Calculated properties

Measurements on unstrained LaIrSi3 (I4mm) find a volume of 17.99 Å³/atom (diffraction). According to DFT-PBEsol, LaIrSi3 in I4mm (under biaxial strain of +2% in the (001) plane) has a cell volume per atom of 18.2 Å3/atom.
At the SevenNet-l3i5+D3(BJ) (machine-learned potential) level, ordered In0.5Ga0.5N in P-4m2 (under biaxial strain of +2% in the (110) plane) shows a cell volume per atom of 13.7 Å3/atom.
At the DFT-PBE level, hcp Li in P63/mmc (+3% uniaxial strain along [0001]) shows an in-plane ρ0 × λ (⊥ c) of 9.289 10⁻¹⁶ Ω m² and a ρλ along the c-axis of 10.81 10⁻¹⁶ Ω m².
According to DFT-PBEsol, ordered Ga0.5Al0.5N in P4/mmm (under biaxial strain of +2.4% in the (001) plane) has an isotropic shear modulus μ (Hill approximation) of 167.3 GPa, a VRH-averaged elastic modulus E of 399.8 GPa, an elastic modulus C11 of 452.4 GPa, an elastic modulus C12 of -8.39 GPa and an elastic modulus C13 of 169.4 GPa.